Simulation summary

ordered KIn₀.₇₅Ga₀.₂₅S₂ in No. 1; MACE-MPA-0 (machine-learned potential); isotropic shear modulus μ (Hill approximation): 12.95 GPa; isotropic Young's modulus in the Voigt–Reuss–Hill (VRH) scheme: 32.98 GPa; Γ-point frequency of the computational cell's topmost phonon branch: 354.2 cm⁻¹; E_mix (ref. KInS₂ and KGaS₂, both Pna21): 0.953 meV/atom; isotropic Poisson ratio (VRH): 0.273; longitudinal wave speed c_L in a polycrystal: 3.749 km s⁻¹
ScAgGa(100) slab in No. 71, 4.5 Å thick; r2SCAN+D3(BJ)-ATM; E_vac − E_F: 4.17 eV
Zr₂IrPt₃Si₄ in No. 115, neutral Pt antisite on the Ir site (Pt(Ir)), 40 atoms per supercell, pure elements as reference; PBEsol; defect formation enthalpy ΔH_f: 0.39 eV
full-Heusler Ba₂AuSb(110) slab, 5.7 Å thick; r2SCAN; conduction band minimum below the vacuum level: 2.37 eV
Ni₃Al₈ in No. 12, neutral vacant Al site (Va(Al)) (site 4 of 4), supercell of 33 atoms, under aluminum-rich conditions; PBEsol; defect formation enthalpy ΔH_f: 0.11 eV
copper(I) tetracyanoborate in No. 215; r2SCAN; lattice parameter a: 5.385 Å; vs experiment: a = 5.431 Å (X-ray diffraction)
LaOH(112̄0) slab in No. 166, 4.0 Å thick; PBEsol; surface energy γ: 0.80 J m⁻²
CuGaSiSe4 in I-4; DD-RSH-CAM; theoretical max. energy gap near E_F: 3.092 eV; theoretical occupied-unoccupied gap: 3.092 eV
La5CoAu2 in Pbam, (010) surface, 18.6 Å film; PBEsol; surface energy γ: 0.89 J m⁻²
Ta₂Nb₇(010) slab in No. 12, 4.6 Å thick; r2SCAN; E_vac − E_F: 4.51 eV
NbCoAl(001) slab in No. 62, 10.9 Å thick; r2SCAN; surface energy γ: 2.29 J m⁻²
211 MAX phase vanadium aluminum carbide, Br on the C site (Br(C)), 1 of 8 replaced; vdW-DF3-opt2 (remark: doubtful: it includes the strain energy of another functional's geometry); substitutional energy: 5.43 eV